Computed values

MnPt7Si2 (I4/mmm) (-3% uniaxial strain parallel to [001]) was studied in DFT (PBEsol), where its volume per atom equals 14.9 Å3/atom.

LaYSbBi (R3m) (+2% uniaxial strain parallel to [11-20]) was studied in PET-MAD-S 1.6 (machine-learned potential), where its volume per atom equals 33.6 Å3/atom.

Within PET-MAD-S 1.6 (machine-learned potential), MgPd5Cd2 (I4/mmm) is found to have a volume per atom of 16.1 Å3/atom.

Within DFT (PBEsol), CoAu7 (Fm-3m) (remark: not the ground state) is found to have a volume per atom of 16.4 Å3/atom.

stannite-type Cu2ZnGeSe4 was studied in PET-OMat-S (machine-learned potential), where its volume per atom equals 22.5 Å3/atom. When Cu2ZnGeSe4 (I-42m) is measured, the volume is 21.73 Å³/atom (diffraction).

Within MACE-MPA-0 (machine-learned potential), Nb6MnMg (Pm-3) (-1.6% uniaxial strain along [111]) is found to have a volume per atom of 17.7 Å3/atom.

Ta3Co4Ge2Si2 (Immm) was studied in r2SCAN+rVV10, where its volume per atom equals 13.1 Å3/atom.

PbSnCuSe3 (P21/m) was studied in DFT (PBEsol), where its volume per atom equals 24.3 Å3/atom.

Within SevenNet-0 (machine-learned potential), Sc4S (Cmce) is found to have a volume per atom of 22.7 Å3/atom.

InSiTe3 (C2/m) was studied in rev-vdW-DF2, where its volume per atom equals 31.7 Å3/atom.

Within hybrid DFT (HSE06), InAl2Ga2Sb5 (Cm) (Cm atomic arrangement) is found to have a volume per atom of 30.0 Å3/atom.

Within DFT (PBEsol), Hf3ZrO8 (R-3m) is found to have a volume per atom of 10.6 Å3/atom.

Within DFT (r2SCAN), fluorite-type LaH2 (Fm-3m) is found to have a volume per atom of 15.2 Å3/atom. Measurements on LaH2 (Fm-3m) find a volume of 15.00 Å³/atom (diffraction).

Within DFT (r2SCAN), IrCu5 (R32) is found to have a volume per atom of 12.1 Å3/atom.

Ta6W (C2/m) was studied in DFT (PBEsol), where its volume per atom equals 17.4 Å3/atom.

Within r2SCAN+rVV10, W2Mo2Se3Te5 (P3m1) (under biaxial strain of -1.5% in the (0001) plane) is found to have a volume per atom of 23.2 Å3/atom.

HfS2 (P4_2/nmc) was studied in DFT (r2SCAN), where its volume per atom equals 20.5 Å3/atom.

MgHg2ZnTe4 (P-4m2) (+1% uniaxial strain parallel to [001]) was studied in DFT (PBEsol), where its volume per atom equals 32.5 Å3/atom.

BaPb3O4 (Cmmm) was studied in MACE-MPA-0 (machine-learned potential), where its volume per atom equals 19.3 Å3/atom.

In5AlAs6 (Pm) was studied in hybrid DFT (HSE06), where its volume per atom equals 27.4 Å3/atom.

LiMnPO (Pmma) was studied in DFT (r2SCAN), where its volume per atom equals 13.2 Å3/atom.

C2H8N2 (P2_1/c) was studied in HSE06+D3, where its volume per atom equals 7.0 Å3/atom. Experimentally, it has a volume of 7.22 Å³/atom (296 K, diffraction).

Within DFT (r2SCAN), Au4Ag2Cd3 (C2/m) is found to have a volume per atom of 18.6 Å3/atom.

Within rigid-ion Morse (force field), BaSiO3 (P2_12_12_1) (under biaxial strain of -1.2% in the (001) plane) is found to have a volume per atom of 16.2 Å3/atom.